When a sheet of HfSeTe is calculated with HSE, the calculated band gap Eg is 0.18 eV. We ran PBE+U on Cd₂Zn₂S₃Se (P3m1) (biaxially strained by +3% in the (0001) plane) and found that its calculated band gap Eg is 0.96 eV. When CsRbScTlCl6 (F-43m) is calculated with PBE0, the calculated band gap Eg is 5.20 eV. We ran HSE06@PBE on HfZr₃O₈ (hafnium zirconium oxide) (P4̄m2) (biaxially strained by -4.5% in the (001) plane) and found that its calculated band gap Eg is 6.35 eV. When CdCl2-type CoCl₂ (+1.6% [112̄0] uniaxial strain, lateral dimensions fixed) is calculated with HSE, the calculated band gap Eg is 4.19 eV. Experiment gives unstrained CoCl2 (R-3m) an optical gap of 3.35 eV (single crystal, charge-transfer absorption edge). When SnSe (tin selenide) (Cmcm) (keeping the PbSe lattice) is calculated with DFT-LDA (remark: doubtful: the k-points may have missed a band edge, or a crossing of bands), the calculated band gap Eg is 0.37 eV. In the lab, unstrained SnSe (orthorhombic alpha-SnSe, Pnma) shows a band gap of 0.96 eV (single crystal, 300 K). When SnSiO4 (Cmmm) (+2.4% biaxial strain in the (010) plane, other dimensions held) is calculated with HSEsol, the calculated band gap Eg is 3.26 eV. When Al₂InGa₃Sb₆ (aluminum indium gallium antimonide) (P31m) (biaxially strained by +1.2% in the (0001) plane) is calculated with DFT-LDA, the calculated band gap Eg is 0.00 eV. We ran GGA-PBE on CdHgSTe (P2) (biaxially strained by -1.5% in the (100) plane) and found that its calculated band gap Eg is 0.39 eV. When Ba4MgZr5O15 (Cmmm) is calculated with r2SCAN0, the calculated band gap Eg is 5.48 eV. We ran DFT-LDA on a sheet of CrSe₂ (chromium selenide) (uniaxial strain of +4% in the sheet plane, transverse to the shortest primitive vector) and found that its calculated band gap Eg is 0.00 eV. We ran vdW-DF on ZrWAg2S4 (P3m1) and found that its calculated band gap Eg is 0.00 eV.